PbSnSe2 in Amm2, +1% uniaxial strain along [010]; r2SCAN meta-GGA; computed minimum vertical band gap 0.833 eV
ordered Cd0.2Zn0.8S0.6Te0.4 in Imm2; DFT (PBEsol); computed minimum vertical band gap 0.739 eV
As4BeGeMgPb in C2, in the unit cell of MgBeSnPbAs4; r2SCAN meta-GGA; computed minimum vertical band gap 0.217 eV
ordered SnS0.5Te0.5 in Amm2, in the unit cell of Pb2STe; LAK; computed minimum vertical band gap 0.792 eV
GeSeSn2Te2 in P3m1, (0001) biaxial strain, ε∥ = -3%, ε⊥ = 0; HSE12s (remark: doubtful: the gap is so narrow that the bands may be crossed or inverted); computed minimum vertical band gap 0.386 eV
MoO3-II in P21/m; EV93; computed minimum vertical band gap 2.873 eV; vs lab value: MoO3 (orthorhombic alpha-MoO3, Pnma): smallest direct gap 3.2 eV (nanostructure, diffuse reflectance spectroscopy)
C3H5Cl5NNb in Pna21; optB88-vdW; computed minimum vertical band gap 2.455 eV
Pb2S3Sn in Amm2; mBEEF; computed minimum vertical band gap 1.027 eV
Ba6O8Zr in Fm-3m, under +2.25% shear between [110] and [001]; SG4; computed minimum vertical band gap 2.676 eV
C3H9ISn in P21/m; PBE0; computed minimum vertical band gap 5.832 eV
BaOsGeO6 in P312, +1.2% shear strain between [1-100] and [11-20]; SCAN0; computed minimum vertical band gap 2.682 eV
ordered Cd0.25Zn0.5Hg0.25S in I-4, in the unit cell of CdZn2HgSe4; sX-LDA; computed minimum vertical band gap 1.329 eV
kesterite-type copper zinc tin sulphide; HSE06 hybrid DFT; computed minimum vertical band gap 1.485 eV; mh* (harmonic average over directions) 0.435 m₀
Br2OS in P21/c, at a pressure of 1 GPa; HSE06+D3(BJ); computed minimum vertical band gap 3.429 eV
ordered In0.4Al0.6P in R3m; HSE06 hybrid DFT; computed minimum vertical band gap 2.618 eV
NaSSeY in R3m, under +1.5% shear between [0001] and [1-100]; DD-r2SCANH; computed minimum vertical band gap 4.340 eV; median optical transition energy E_med 7.480 eV
SbAlO3 in R3m; HSE06 hybrid DFT; computed minimum vertical band gap 4.311 eV; mh* (harmonic average over directions) 1.254 m₀; median optical transition energy E_med 8.733 eV
C5H9NO3S in P1, at a pressure of 4.5 GPa; DD-r2SCANH; computed minimum vertical band gap 7.212 eV
Br6GaSc in Fm-3m; B3PW91; computed minimum vertical band gap 1.873 eV
Mg4La4N4SO3 in Cm, +3% biaxial strain in the (001) plane; PBEsol0; computed minimum vertical band gap 2.624 eV
C7H3ClN2O2 in P-1; HSE06+D3; computed minimum vertical band gap 3.922 eV
I6In2LaNa in R3; RS-DDH; computed minimum vertical band gap 3.594 eV
As4BeSn2Zn in I-4; HSE06 hybrid DFT; computed minimum vertical band gap 1.151 eV
C52H46O4 in P-1, at a pressure of 3 GPa; r2SCAN+D3(BJ); computed minimum vertical band gap 2.004 eV
niobium(V) fluoride in P4/n, at a pressure of 6 GPa; DD-r2SCANH; computed minimum vertical band gap 9.459 eV
lanthanum monosilicate in C2/c, +3% (001) biaxial strain; HSE12s; computed minimum vertical band gap 5.759 eV; mh* (harmonic average over directions) 2.018 m₀
Br7STa3 in Cm, uniaxially strained by -3% along [010]; HSE12; computed minimum vertical band gap 1.952 eV; median optical transition energy E_med 6.958 eV
B1 rubidium fluoride; GW (G0W0@PBE); computed minimum vertical band gap 9.127 eV; vs lab value: band gap 10.3 eV
CdPb4S3Se2 in I4/mmm, in the unit cell of MgPb4S3Se2; r2SCAN+rVV10+SOC; computed minimum vertical band gap 0.620 eV
C10H8N6 in P21; HISS; computed minimum vertical band gap 5.304 eV
indium(II) selenide in P63mc; GW (G0W0@r2SCAN); computed minimum vertical band gap 1.331 eV; vs lab value: InSe (hexagonal layered): smallest direct gap 1.4 eV
C26H8F4N4S2 in P21/c, at a pressure of 1 GPa; HSE06+D3; computed minimum vertical band gap 0.777 eV; mh* (harmonic average over directions) 2.810 m₀